HSE03+SOC gives Ga1 Hf1 Ir2 (space group I4/mmm, no. 139) (-2.4% biaxial strain in the (001) plane) a mean density of states in a window of roughly ±0.2 eV centred on EF of 0.239 states/eV per atom, an avg. Fermi velocity vF of 8.827 10⁵ m/s, an energy relative to the unstrained structure of 19.67 meV atom⁻¹ and a mean in-plane stress (negative in compression) of -8.525 GPa.
HISS gives Mo2 P3 (space group P6̄m2, no. 187) (+1.5% biaxial strain in the (0001) plane) a mean density of states in a window of roughly ±0.2 eV centred on EF of 0.126 states/eV per atom, an energy relative to the unstrained structure of 6.973 meV atom⁻¹ and a mean in-plane stress (negative in compression) of 4.850 GPa.
LDA gives V3S4Se2 (space group P3m1) (on the lattice of Sn3S4Se2) a mean density of states in a window of roughly ±0.2 eV centred on EF of 1.218 states/eV per atom, a spin polarization ratio near the Fermi energy of 89.85 % and a maximum local spin moment of 1.254 Bohr magnetons.
HISS predicts that In2 S2 Te2 Y1 (space group Cm, no. 8) (on the lattice of ScIn2Te2S2) has a mean density of states in a window of roughly ±0.2 eV centred on EF of 0.248 states/eV per atom.
GGA-PBEsol predicts that Heusler TiCo₂Al (+3.6% biaxial strain in the (001) plane, other dimensions held) has a mean density of states in a window of roughly ±0.2 eV centred on EF of 0.472 states/eV per atom, an avg. Fermi velocity vF of 2.889 10⁵ m/s, a spin polarization ratio near the Fermi energy of 71.39 %, a maximum local spin moment of 0.616 Bohr magnetons, an energy relative to the unstrained structure of 39.52 meV atom⁻¹ and a mean in-plane stress (negative in compression) of 13.59 GPa. In experiments on unstrained TiCo2Al (Fm-3m), the ordered moment is 0.35 μB (for Co).
M06-SX gives Ag1 Ca1 Ga1 Y1 (space group F4̄3m, no. 216) a mean density of states in a window of roughly ±0.2 eV centred on EF of 0.359 states/eV per atom and an avg. Fermi velocity vF of 7.722 10⁵ m/s.
optB88-vdW gives Ir4 Mg3 Zr1 (space group Im3̄m, no. 229) a mean density of states in a window of roughly ±0.2 eV centred on EF of 0.313 states/eV per atom.
GGA-PBEsol gives Al1 Mg2 Si1 (space group Amm2, no. 38) (on the lattice of Mg2GaSi) a mean density of states in a window of roughly ±0.2 eV centred on EF of 0.260 states/eV per atom, an avg. Fermi velocity vF of 7.962 10⁵ m/s, a direction-averaged Drude plasma frequency of 5.128 eV and a product of resistivity and electron mean free path, averaged over directions of 17.16 10⁻¹⁶ Ω m².
GGA-PBEsol predicts that Au2 Ge1 La1 Si1 (space group I4mm, no. 107) has a mean density of states in a window of roughly ±0.2 eV centred on EF of 0.275 states/eV per atom, a Hill shear modulus of 49.89 GPa, a Hill-averaged Young's modulus of 130.4 GPa, a single-crystal elastic constant C11 of 179.2 GPa, a single-crystal elastic constant C12 of 54.58 GPa and a single-crystal elastic constant C13 of 93.26 GPa.
GGA-PBEsol predicts that TiRh2Al (space group P4/mmm) has a mean density of states in a window of roughly ±0.2 eV centred on EF of 0.753 states/eV per atom, an avg. Fermi velocity vF of 3.054 10⁵ m/s, a direction-averaged Drude plasma frequency of 4.078 eV, a basal-plane Drude plasma energy ħω_p of 4.650 eV, a c-axis Drude plasma frequency of 2.577 eV and a product of resistivity and electron mean free path, averaged over directions of 11.23 10⁻¹⁶ Ω m².
HSEsol gives N5 Nb4 (space group I4/m, no. 87) (+1.6% biaxial strain in the (001) plane, other dimensions held) a mean density of states in a window of roughly ±0.2 eV centred on EF of 0.168 states/eV per atom, an energy relative to the unstrained structure of 12.25 meV atom⁻¹ and a mean in-plane stress (negative in compression) of 10.77 GPa.
N12 gives Mn3 S2 Te2 Zn1 (space group R3m, no. 160) (remark: not the ground state) a mean density of states in a window of roughly ±0.2 eV centred on EF of 0.440 states/eV per atom, a spin polarization ratio near the Fermi energy of -55.20 % and a maximum local spin moment of 4.297 Bohr magnetons.
HSE predicts that Ba2 Bi3 (space group Immm, no. 71) (+2% biaxial strain in the (001) plane) has a mean density of states in a window of roughly ±0.2 eV centred on EF of 0.382 states/eV per atom, an energy relative to the unstrained structure of 8.168 meV atom⁻¹ and a mean in-plane stress (negative in compression) of 1.592 GPa.
PBEsol+U+SOC predicts that O2 Pr1 Y1 (space group R3̄m, no. 166) has a mean density of states in a window of roughly ±0.2 eV centred on EF of 0.187 states/eV per atom, a maximum local spin moment of 1.851 Bohr magnetons and a largest single-atom μ_orb (magnitude) of 1.313 Bohr magnetons.
r²SCAN predicts that AuAg2In (space group I4/mmm) has a mean density of states in a window of roughly ±0.2 eV centred on EF of 0.275 states/eV per atom, an avg. Fermi velocity vF of 12.02 10⁵ m/s, a direction-averaged Drude plasma frequency of 8.229 eV, a basal-plane Drude plasma energy ħω_p of 8.632 eV, a c-axis Drude plasma frequency of 7.357 eV and a product of resistivity and electron mean free path, averaged over directions of 10.20 10⁻¹⁶ Ω m².
r²SCAN+SOC predicts that Au3 Bi2 Ge1 (space group I4/mmm, no. 139) has a mean density of states in a window of roughly ±0.2 eV centred on EF of 0.444 states/eV per atom.